Compound, Space group, System, Method, Remark, Result, observed
C4H4N6S2, C2/c, P = 2 GPa, r2SCAN+D3(BJ), -, lattice parameter a 13.18 Å; lattice parameter b 5.926 Å; length of lattice vector c 9.878 Å; mass density 2.024 g/cc; average nearest-neighbour interatomic distance 1.245 Å; minimum first-shell distance around N 1.045 Å, "C4H4N6S2 (C2/c): a = 14.052, b = 6.404, c = 9.928 Å (single crystal, 293 K, single-crystal X-ray diffraction, on the paper's own axes)"
Bi4As2Se3, P-3m1, +1.5% uniaxial strain along [1-100], HSE06+D3, -, lattice parameter a 4.199 Å; length of lattice vector c 16.66 Å; mass density 8.055 g/cc; average nearest-neighbour interatomic distance 2.874 Å; minimum first-shell distance around Se 2.832 Å; distance from Se to its farthest first-shell neighbor 3.083 Å, -
RbY2TlSe4, P-6m2, +1% biaxial strain in the (11-20) plane, HSE06, -, lattice parameter a 4.212 Å; length of lattice vector c 15.90 Å; mass density 5.369 g/cc; average nearest-neighbour interatomic distance 3.014 Å; minimum first-shell distance around Se 2.882 Å; distance from Se to its farthest first-shell neighbor 2.898 Å, -
MnFe8Ni3, Pmmm, P = 5 GPa, r²SCAN, -, lattice parameter a 3.989 Å; lattice parameter b 4.014 Å; length of lattice vector c 8.546 Å; mass density 8.225 g/cc; average nearest-neighbour interatomic distance 2.442 Å; minimum first-shell distance around Ni 2.443 Å, -
Mn2CuAl5, Amm2, -, PBEsol, -, lattice parameter a 5.404 Å; lattice parameter b 5.403 Å; length of lattice vector c 14.81 Å; mass density 4.735 g/cc; average nearest-neighbour interatomic distance 2.594 Å, -
ordered In0.6Al0.3Ga0.1P, Pm, "(100) biaxial strain, ε = -3%", HSE06, -, lattice parameter a 7.146 Å; lattice parameter b 3.926 Å; length of lattice vector c 16.24 Å; mass density 4.234 g/cc; average nearest-neighbour interatomic distance 2.398 Å; minimum first-shell distance around Ga 2.318 Å, -
RhPt8, I4/mmm, +1.5% uniaxial deformation along [001], r²SCAN, -, lattice parameter a 8.283 Å; length of lattice vector c 3.979 Å; mass density 20.24 g/cc; average nearest-neighbour interatomic distance 2.742 Å; minimum first-shell distance around Pt 2.737 Å; distance from Pt to its farthest first-shell neighbor 2.811 Å, -
AgHg2InSe2S2, Fmm2, -, r²SCAN, -, lattice parameter a 8.530 Å; lattice parameter b 8.540 Å; length of lattice vector c 11.88 Å; mass density 6.495 g/cc; average nearest-neighbour interatomic distance 2.551 Å, -
triclinic CuWO4, P-1, -, r²SCAN, -, lattice parameter a 4.691 Å; lattice parameter b 4.897 Å; length of lattice vector c 5.875 Å; mass density 7.743 g/cc; average nearest-neighbour interatomic distance 1.854 Å; minimum first-shell distance around Cu 1.916 Å, "a = 4.709, b = 5.845, c = 4.884 Å (triclinic cuproscheelite, powder x-ray diffraction, on the paper's own axes), density = 7.5 g/cm³ (298 K)"
NaInO2, R-3m, -2.4% uniaxial deformation along [1-100], HSE06, -, lattice parameter a 3.191 Å; length of lattice vector c 16.49 Å; mass density 5.729 g/cc; average nearest-neighbour interatomic distance 2.232 Å; minimum first-shell distance around O 2.173 Å; distance from O to its farthest first-shell neighbor 2.450 Å, "unstrained NaInO2 (CsCl2I type, R-3m): a = 3.235, c = 16.35 Å"
RuCo2Ni2, C2/m, -, r²SCAN, -, lattice parameter a 8.397 Å; lattice parameter b 2.501 Å; length of lattice vector c 6.189 Å; mass density 9.832 g/cc; average nearest-neighbour interatomic distance 2.461 Å; conventional-cell β 119.1 °, -
Nb2Ni, Fmmm, "chemically ordered, Fmm2", r²SCAN, -, lattice parameter a 3.558 Å; lattice parameter b 4.191 Å; length of lattice vector c 12.38 Å; mass density 8.796 g/cc; average nearest-neighbour interatomic distance 2.609 Å, -
HgN2, C2/m, -, PBEsol, -, lattice parameter a 3.405 Å; lattice parameter b 5.774 Å; length of lattice vector c 7.829 Å; mass density 4.951 g/cc; average nearest-neighbour interatomic distance 1.851 Å; conventional-cell β 94.88 °, -
NiAs-type AlAs, -, -2% uniaxial deformation along [0001], r²SCAN, -, lattice parameter a 3.778 Å; length of lattice vector c 5.784 Å; mass density 4.733 g/cc; average nearest-neighbour interatomic distance 2.617 Å; minimum first-shell distance around Al 2.617 Å; distance from Al to its farthest first-shell neighbor 2.617 Å, "unstrained AlAs (zincblende, F-43m): density = 3.76 g/cm³ (calculated from lattice parameter)"
TaNb5P6, Amm2, "(100) biaxial strain, ε = -2%", r²SCAN, -, lattice parameter a 6.738 Å; lattice parameter b 3.262 Å; length of lattice vector c 16.97 Å; mass density 7.404 g/cc; average nearest-neighbour interatomic distance 2.526 Å; minimum first-shell distance around Nb 2.527 Å, -
ThSi2-type YSi2, I41/amd, "(110) biaxial strain, ε = +0.5%", r²SCAN, -, lattice parameter a 3.980 Å; length of lattice vector c 14.62 Å; mass density 4.159 g/cc; average nearest-neighbour interatomic distance 2.584 Å; minimum first-shell distance around Si 2.351 Å; distance from Si to its farthest first-shell neighbor 2.405 Å, "unstrained YSi2 (alpha-ThSi2 type, I41/amd): a = 4.04, c = 13.42 Å; unstrained YSi2 (tetragonal, I41/amd): density = 4.39 g/cm³ (theoretical density)"
HfMnPd6, P4/mmm, -, PBEsol, -, lattice parameter a 3.909 Å; length of lattice vector c 7.794 Å; mass density 12.16 g/cc; average nearest-neighbour interatomic distance 2.747 Å, -
Ag2Cr3NbS8, R-3m, spin-parallel state, PBEsol, -, lattice parameter a 7.233 Å; length of lattice vector c 16.99 Å; mass density 4.667 g/cc; average nearest-neighbour interatomic distance 2.393 Å, -
TlFeSe2, C2/m, -2% uniaxial deformation along [010], r²SCAN, not the ground state; doubtful, lattice parameter a 12.05 Å; lattice parameter b 5.148 Å; length of lattice vector c 7.104 Å; mass density 7.129 g/cc; average nearest-neighbour interatomic distance 2.463 Å; minimum first-shell distance around Tl 3.144 Å, "TlFeSe2 (C2/m): a = 11.973, b = 5.49, c = 7.111 Å (X-ray diffraction, on the paper's own axes)"
GaAl2BN4, P2/m, -, HSE06, -, lattice parameter a 5.154 Å; lattice parameter b 2.692 Å; length of lattice vector c 5.178 Å; mass density 4.872 g/cc; average nearest-neighbour interatomic distance 1.868 Å; conventional-cell β 115.3 °, -
Ti6CoPt, I4/mmm, +2% biaxial strain in the (001) plane, r²SCAN, -, lattice parameter a 4.419 Å; length of lattice vector c 12.98 Å; mass density 7.091 g/cc; average nearest-neighbour interatomic distance 2.708 Å; minimum first-shell distance around Co 2.677 Å; distance from Co to its farthest first-shell neighbor 2.677 Å, -
ZrTaSnS6, Cm, "(001) biaxial strain, ε = -0.5%", r2SCAN+D3(BJ), -, lattice parameter a 13.21 Å; lattice parameter b 3.540 Å; length of lattice vector c 8.646 Å; mass density 4.940 g/cc; average nearest-neighbour interatomic distance 2.495 Å; minimum first-shell distance around Sn 2.551 Å, -
Mg2CdZn4O7, R3m, -, r²SCAN, -, lattice parameter a 3.261 Å; length of lattice vector c 56.68 Å; mass density 5.101 g/cc; average nearest-neighbour interatomic distance 1.979 Å; minimum first-shell distance around O 1.947 Å; distance from O to its farthest first-shell neighbor 2.212 Å, -
CrB-type MnB, -, "(010) biaxial strain, ε = -1.6%", PBEsol, -, lattice parameter a 2.866 Å; lattice parameter b 7.609 Å; length of lattice vector c 2.889 Å; mass density 6.931 g/cc; average nearest-neighbour interatomic distance 1.948 Å; minimum first-shell distance around Mn 2.110 Å, "MnB (Cmcm): a = 3.01, b = 7.639, c = 2.942 Å (single crystal, single-crystal X-ray diffraction, on the paper's own axes); unstrained MnB (Pnma): density = 6.2 g/cm³ (288 K)"
ZnIn2GeO6, P4/mmm, -, r²SCAN, -, lattice parameter a 3.747 Å; length of lattice vector c 7.757 Å; mass density 7.068 g/cc; average nearest-neighbour interatomic distance 2.000 Å, -
Ag4SiGeS6, Cm, -, r²SCAN, -, lattice parameter a 7.034 Å; lattice parameter b 11.67 Å; length of lattice vector c 6.365 Å; mass density 4.605 g/cc; average nearest-neighbour interatomic distance 2.269 Å; conventional-cell β 91.02 °, -
ordered Sc2Se1.5Te1.5, R-3m, "(0001) biaxial strain, ε = +1.5%", HSE06+D3, -, lattice parameter a 4.044 Å; length of lattice vector c 59.04 Å; mass density 4.764 g/cc; average nearest-neighbour interatomic distance 2.771 Å; minimum first-shell distance around Sc 2.627 Å; distance from Sc to its farthest first-shell neighbor 2.888 Å, -
CuAu-ordered CuInSe2, -, -, r²SCAN, -, lattice parameter a 4.123 Å; length of lattice vector c 5.781 Å; mass density 5.682 g/cc; average nearest-neighbour interatomic distance 2.473 Å, "CuInSe2 (chalcopyrite, I-42d): density = 5.77 g/cm³"
K2PbCd2Te4, C2/m, -1% uniaxial deformation along [100], HSE06, -, lattice parameter a 17.11 Å; lattice parameter b 4.637 Å; length of lattice vector c 8.637 Å; mass density 5.243 g/cc; average nearest-neighbour interatomic distance 3.050 Å; minimum first-shell distance around Pb 3.266 Å, -
LuSb2O4Cl, P4/mmm, -, r²SCAN, -, lattice parameter a 3.743 Å; length of lattice vector c 8.742 Å; mass density 7.021 g/cc; average nearest-neighbour interatomic distance 2.312 Å, -
GeBi2Te4, R-3m, -3.6% uniaxial deformation along [11-20], r2SCAN+rVV10, -, lattice parameter a 4.318 Å; length of lattice vector c 42.69 Å; mass density 7.404 g/cc; average nearest-neighbour interatomic distance 3.001 Å; minimum first-shell distance around Bi 3.027 Å; distance from Bi to its farthest first-shell neighbor 3.252 Å, "unstrained GeBi2Te4 (trigonal, R-3m): a = 4.323 Å, density = 7.512 g/cm³ (X-ray density)"
Pd4AuCuSn4, Pm, +3.6% uniaxial deformation along [010], r²SCAN, -, lattice parameter a 5.497 Å; lattice parameter b 4.619 Å; length of lattice vector c 7.547 Å; mass density 10.06 g/cc; average nearest-neighbour interatomic distance 2.650 Å; minimum first-shell distance around Pd 2.568 Å, -